{"formula": "Ni2O3", "sg": "R-3", "xc": "r2SCAN+rVV10", "mean atomic volume [Å3/atom]": 8.9}
{"formula": "patronite VS4", "xc": "DFT-r2SCAN", "mean atomic volume [Å3/atom]": 22.7, "experimental value": "volume 20.99 Å³/atom (diffraction)"}
{"formula": "rock-salt KBr", "sg": "Fm-3m", "xc": "r2SCAN+rVV10", "mean atomic volume [Å3/atom]": 35.0, "experimental value": "volume 35.94 Å³/atom (diffraction)"}
{"formula": "BaMgF4", "sg": "P-62m", "xc": "DFT-r2SCAN", "mean atomic volume [Å3/atom]": 14.7, "experimental value": "BaMgF4 (Cmc21): volume 14.43 Å³/atom (10 K, diffraction)"}
{"formula": "KAg3Te2", "sg": "P321", "xc": "r2SCAN+rVV10", "mean atomic volume [Å3/atom]": 29.9, "experimental value": "KAg3Te2 (C2/m): volume 27.66 Å³/atom (diffraction)"}
{"formula": "Hf2CN", "sg": "P4/mmm", "xc": "DFT-r2SCAN", "mean atomic volume [Å3/atom]": 12.0}
{"formula": "CaFeO3", "sg": "Pnma", "xc": "DFT-r2SCAN", "mean atomic volume [Å3/atom]": 10.5}
{"formula": "Cu5F14", "sg": "P-1", "xc": "DFT-r2SCAN", "mean atomic volume [Å3/atom]": 11.0}
{"formula": "HfTeSe", "sg": "P3m1", "xc": "r2SCAN+D3", "mean atomic volume [Å3/atom]": 28.1}
{"formula": "CsAgCoF6", "sg": "P41", "xc": "DFT-r2SCAN", "mean atomic volume [Å3/atom]": 16.9}
{"formula": "Cs2LiAuCl6", "sg": "I4/mmm", "xc": "r2SCAN+rVV10", "mean atomic volume [Å3/atom]": 27.8}
{"formula": "EuGe2-type CaSi2", "xc": "DFT-r2SCAN", "mean atomic volume [Å3/atom]": 21.4, "experimental value": "volume 22.25 Å³/atom (diffraction)"}
{"formula": "Li2BeH(NH2)3", "sg": "P1", "xc": "DFT-HSE06", "mean atomic volume [Å3/atom]": 8.7}
{"formula": "Na2ZnTiO4", "sg": "P2/c", "xc": "DFT-r2SCAN", "mean atomic volume [Å3/atom]": 10.6}
{"formula": "MgCu4Sn-type LuMgNi4", "xc": "DFT-r2SCAN", "mean atomic volume [Å3/atom]": 13.5}
{"formula": "La2Cr3O12", "sg": "C222", "xc": "DFT-r2SCAN", "mean atomic volume [Å3/atom]": 18.5}
{"formula": "YCrO4", "sg": "I41/amd", "xc": "r2SCAN+U", "mean atomic volume [Å3/atom]": 13.2, "experimental value": "volume 13.17 Å³/atom (diffraction)"}
{"formula": "Na3La5Sb6", "sg": "R3", "xc": "r2SCAN+rVV10", "mean atomic volume [Å3/atom]": 32.5}
{"formula": "IrGaAl", "sg": "F-43m", "xc": "DFT-r2SCAN", "mean atomic volume [Å3/atom]": 16.8}
{"formula": "KNb3O8", "sg": "Pm-3m", "xc": "DFT-r2SCAN", "mean atomic volume [Å3/atom]": 10.7, "experimental value": "KNb3O8 (Cmcm): volume 14.91 Å³/atom (diffraction)"}
{"formula": "LuScCo6B4", "sg": "P6/mmm", "case": "spin polarization neglected", "xc": "DFT-r2SCAN", "mean atomic volume [Å3/atom]": 10.2}
{"formula": "full-Heusler LuPd2Pb", "xc": "DFT-r2SCAN", "mean atomic volume [Å3/atom]": 19.4}
{"formula": "EuCuScTe3", "sg": "Cmcm", "xc": "DFT-HSE06", "mean atomic volume [Å3/atom]": 27.6}
{"formula": "Mn(HF2)2", "sg": "Fddd", "xc": "r2SCAN+U+rVV10", "mean atomic volume [Å3/atom]": 9.1}
{"formula": "Cr7B10", "sg": "Cmmm", "xc": "DFT-r2SCAN", "mean atomic volume [Å3/atom]": 8.0}
{"formula": "FeZr2S4", "sg": "Cm", "xc": "DFT-r2SCAN", "mean atomic volume [Å3/atom]": 19.9}
{"formula": "Rb7Mn2F11", "sg": "I4/mmm", "xc": "DFT-r2SCAN", "mean atomic volume [Å3/atom]": 19.3}
{"formula": "LiCr7O8", "sg": "Immm", "xc": "r2SCAN+U", "mean atomic volume [Å3/atom]": 11.5}
{"formula": "EuPtIn4", "sg": "Cmcm", "xc": "DFT-r2SCAN", "mean atomic volume [Å3/atom]": 23.9}
{"formula": "LiAlGe", "sg": "F-43m", "xc": "DFT-PBE", "mean atomic volume [Å3/atom]": 18.4, "experimental value": "volume 17.81 Å³/atom (293 K, diffraction)"}
{"formula": "AgCrF3", "sg": "C2/c", "xc": "r2SCAN+U", "mean atomic volume [Å3/atom]": 13.5}
{"formula": "C2NS2Br3", "sg": "Cm", "xc": "r2SCAN+D4", "mean atomic volume [Å3/atom]": 25.4}